Q: What does r2SCAN meta-GGA give for TaAl in P4/mmm?
A: The volume per atom is 16.6 A^3/atom.

Task: estimate the r2SCAN+rVV10 result for BaZn2O3 in Immm.
Answer: volume per atom 13.1 A^3/atom

Task: estimate the r2SCAN meta-GGA result for MoSi2-type Hf2Cu in I4/mmm.
Answer: volume per atom 18.5 A^3/atom
When it is measured, the volume is 18.64 Å³/atom (diffraction).

Task: estimate the r2SCAN+rVV10 result for NaIn2Sn3 in P-3m1.
Answer: volume per atom 25.8 A^3/atom

Task: estimate the r2SCAN+rVV10 result for Ti3ZnN in Cmcm.
Answer: volume per atom 13.4 A^3/atom

Task: estimate the r2SCAN meta-GGA result for Mg3MoN4 in Pmn2_1.
Answer: volume per atom 12.8 A^3/atom

Q: What does r2SCAN meta-GGA give for B2 RuAl in Pm-3m?
A: The volume per atom is 13.3 A^3/atom.
When RuAl (Pm-3m) is measured, the volume is 13.39 Å³/atom (diffraction).

Q: What does HSE06 hybrid DFT give for MgMo2O4 in Fd-3m?
A: The volume per atom is 11.6 A^3/atom.

Task: estimate the r2SCAN meta-GGA result for Ga3SiCN3 in Pm.
Answer: volume per atom 11.0 A^3/atom

Q: What does r2SCAN meta-GGA give for AlGeO3 in C2/m?
A: The volume per atom is 10.6 A^3/atom.

Task: estimate the rev-vdW-DF2 result for YAlC in P4/nmm (no spin).
Answer: volume per atom 16.7 A^3/atom

Q: What does HSE06+D3 give for Li2ZnGeTe4 in I-4?
A: The volume per atom is 27.8 A^3/atom.